Simulation summary

monoclinic Cu2GeS3, -2% (100) biaxial strain by r²SCAN -> theoretical bandgap 0.57 eV; vs measured: unstrained Cu2GeS3 (Cc): band gap 1.59 eV (exciton photoluminescence)
In7GaP2As6 (Pmm2) by SCAN0 -> theoretical bandgap 1.30 eV
C8H5NiS5 (P21) by PBEsol+DMFT -> theoretical bandgap 0.00 eV
Sr4Pd3Sn (Pmm2) by r²SCAN -> theoretical bandgap 0.00 eV
MnFe2Si (Fm-3m), +2% biaxial strain in the (001) plane by HSE -> theoretical bandgap 0.00 eV
Al6P3AsSb2 (P3m1) by r²SCAN+D4 -> theoretical bandgap 0.51 eV
SiSSe (Pmm2) by HSE06+D3(BJ) -> theoretical bandgap 1.45 eV
Ba2BiTaO6 (R-3), at 12 GPa by GW (G₀W₀@PBE) -> theoretical bandgap 3.15 eV; vs measured: Ba2BiTaO6 (R-3): band gap 3.2 eV (film, 40 nm, optical absorption)
TaSi2 (Cmcm) by HSE12s+SOC -> theoretical bandgap 0.00 eV; vs measured: TaSi2 (P6222): band gap 0 eV (a metal, no gap)
MgBe3Se4 (P-43m), +1.5% biaxial strain in the (001) plane by HSE -> theoretical bandgap 3.49 eV
RbAg2TlSe2 (P-3m1), ordering with P-3m1 symmetry, 25% of pairs unlike by HSE -> theoretical bandgap 0.90 eV
SrCaZn2Cl8 (I-4) by r²SCAN -> theoretical bandgap 5.15 eV
CoRuNiSi6 (P3m1) by HSE -> theoretical bandgap 0.00 eV
Al2Mo5 (C2/m) by HSE -> theoretical bandgap 0.00 eV
CaZnO2 (Pmmn) by GGA-PBEsol -> theoretical bandgap 2.44 eV
Fe2Co (P-3m1), +1.2% (0001) biaxial strain by HSE12s -> theoretical bandgap 0.00 eV